## Ba8Sb10O27 [R3]
DFT-r2SCAN results
theoretical lowest direct bandgap: 2.14 eV

## orthorhombic DyScS3 [Pnma]
DFT-HSE06 results
remark: 4f levels left out
theoretical lowest direct bandgap: 2.94 eV

## monoclinic SrGa2O4 (strontium gallate) [P21/c]
DFT-HSE06 results
theoretical lowest direct bandgap: 4.92 eV
ρ: 4.77 g cm⁻³
formation energy ΔEcp relative to the most competing phases: -12 meV/atom

## Zn2TeS [I-42d]
DFT-HSE06 results
theoretical lowest direct bandgap: 2.57 eV

## orthorhombic YScSe3 [Cmcm]
DFT-HSE06 results
theoretical lowest direct bandgap: 1.42 eV

## clinopyroxene magnesium metagermanate [C2/c]
DFT-HSE06 results
theoretical lowest direct bandgap: 4.73 eV
bandgap calculated with spin–orbit coupling (SOC): 4.59 eV
measured: MgGeO3 (Pbca): optical gap 5.68 eV (polycrystal, 295 K, diffuse reflectance)

## orthorhombic GeTe (germanium telluride) [Pnma]
DFT-HSE06 results
theoretical lowest direct bandgap: 0.84 eV

## chalcopyrite CuGaSe2 [I-42d]
DFT-HSE06 results
theoretical lowest direct bandgap: 1.35 eV
measured: band gap 1.7 eV (chalcopyrite, 298 K)